{"formula": "anatase (titanium dioxide)", "case": "temperature: 300", "xc": "r²SCAN+U", "lattice thermal conductivity along c at 300 K by the Boltzmann equation in r2SCAN+U [W/(m K)]": 7.11, "experiment": "TiO2 (I41/amd): thermal conductivity 4.3 W/(m K) (film, 345 nm, along c, 295 K, time-domain thermoreflectance)"}